Within GGA-PBE, Ga4Sc12CN15 (space group R3m) (remark: doubtful) is found to have a maximum site-projected spin moment of 0.023 μB.
Within GGA-PBEsol, a 2D sheet of CoZn3Br8 is found to have a maximum site-projected spin moment of 2.369 μB.
Within GGA-PBE, Mn6TeSe5 (space group R32) is found to have a maximum site-projected spin moment of 3.925 μB.
Within GGA-PBE, a (110)-oriented surface of CsCl-type ZnGd (7.7 Å thick) is found to have a maximum site-projected spin moment of 6.862 μB.
A (100)-oriented surface of orthorhombic perovskite RuCaO3 (8.3 Å thick) was studied in GGA-PBEsol (remark: doubtful), where its maximum site-projected spin moment equals 0.874 μB.
B2 FeCo was studied in GGA-PBE, where its maximum site-projected spin moment equals 2.837 μB. In the lab, it shows an ordered moment of 3 μB (B2, for Fe, ordered alloy, approximate value, polarised neutron diffraction).
N substituting for O (N_O) (site 3 of 3) in Ta2O5 (space group Cmmm) (5% N-doped) was studied in GGA-PBE (remark: doubtful), where its maximum site-projected spin moment equals 0.465 μB.
The (11-20) surface of RhCo (space group P-6m2) (5.2 Å film) was studied in GGA-PBEsol, where its maximum site-projected spin moment equals 2.018 μB.
A sheet of CrBr2 (space group C2/m) (2 layers) was studied in DFT-LDA (remark: not the ground state), where its maximum site-projected spin moment equals 3.907 μB.
NiCdCl4 (space group C2/m) was studied in rVV10, where its maximum site-projected spin moment equals 1.471 μB.
Within vdW-DF, Mn2MgO4 (space group I41/a) (remark: not the ground state) is found to have a maximum site-projected spin moment of 3.664 μB.
W2CuLi2O8 (space group P-1) was studied in GGA-PBEsol, where its maximum site-projected spin moment equals 0.568 μB. When W2CuLi2O8 (P-1) is measured, the ordered moment is 0.65 μB (for Cu, at 1.5 K, by neutron diffraction, on a polycrystal).
Within r2SCAN+D3(BJ)-ATM, V2CuO6 (space group P-1) is found to have a maximum site-projected spin moment of 0.649 μB. In experiments on it, the ordered moment is 0.72 μB (triclinic, for Cu, 0 K, powder neutron diffraction with NMR extrapolation).
A neutral missing Ta atom (v_Ta) (site 3 of 3) in ordered Ta1.5Nb0.5O5 (space group Amm2) (supercell size: 28 atoms) was studied in GGA-PBEsol (remark: doubtful), where its maximum site-projected spin moment equals 1.059 μB.
Within GGA-PBE, a (100)-oriented surface of MnCdTe2 (space group Pmn21) (6.9 Å thick) (remark: not the ground state) is found to have a maximum site-projected spin moment of 4.204 μB.
WMoCuLi2O8 (space group P1) was studied in PBE0, where its maximum site-projected spin moment equals 0.760 μB.
A (001)-oriented surface of MnS2 (space group Pa-3) (5.5 Å thick) was studied in GGA-PBE, where its maximum site-projected spin moment equals 2.903 μB.
A neutral missing Si atom (v_Si) in GeSiN2O (space group Cm) (supercell size: 30 atoms) was studied in GGA-PBE (remark: doubtful), where its maximum site-projected spin moment equals 0.392 μB.
A neutral Al-on-Sb antisite (next to 3 Al and 1 Ga) in Ga2Al3As3Sb2 (space group P1) (30-atom cell) was studied in r2SCAN0, where its maximum site-projected spin moment equals 0.000 μB.
Within GGA-PBE, Li2VAlO4 (space group Pmmn) is found to have a maximum site-projected spin moment of 2.059 μB.
A sheet of rhombohedral CrCl3 (space group R-3) (1 layer) was studied in vdW-DF-cx, where its maximum site-projected spin moment equals 2.945 μB.
A (001) film of LiTiO2 (about 8 Å thick, with Ni for the outermost Ti) was studied in HSEsol, where its maximum site-projected spin moment equals 1.705 μB.
spinel CdCr2Se4 (space group Fd-3m) was studied in GGA-PBE, where its maximum site-projected spin moment equals 3.174 μB.
FeNaO2 (space group C2/m) was studied in PW91+U, where its maximum site-projected spin moment equals 4.213 μB. Measurements on FeNaO2 (β, Pna21) find an ordered moment of 4.2 μB (for Fe, 290 K).
Within SCAN, a neutral Sb vacancy (site 1 of 2) in Al6PAs3Sb2 (space group Pmm2) (24-atom cell) is found to have a maximum site-projected spin moment of 0.064 μB.
GaCrS2Br2 (space group Pmm2) was studied in DFT-LDA, where its maximum site-projected spin moment equals 3.168 μB.
A 2D sheet of CdCl2-type NiI2 (space group R-3m) (3-layer-thick film) was studied in LDA (VWN) (remark: not the ground state), where its maximum site-projected spin moment equals 1.159 μB.
Within TPSS, Sr2CuTeO6 (space group I4/m) is found to have a maximum site-projected spin moment of 0.628 μB. Measurements on it find an ordered moment of 0.69 μB (tetragonal double perovskite, powder, for Cu, 1.5 K, neutron diffraction).
Heusler Co2MnSi (space group Fm-3m) was studied in DFT-LDA, where its maximum site-projected spin moment equals 2.841 μB. In experiments on Co2MnSi (Fm-3m), the ordered moment is 3.57 μB (Heusler, for Mn).
A (001)-oriented surface of VHfO4 (space group P21/c) (15.3 Å thick) was studied in r²SCAN, where its maximum site-projected spin moment equals 1.133 μB.
NbRuO4 (space group F222) was studied in PBEsol+U, where its maximum site-projected spin moment equals 0.185 μB.
A 2D sheet of GeCr2SiTe6 (space group R3) (2-layer-thick film) was studied in vdW-DF, where its maximum site-projected spin moment equals 3.392 μB.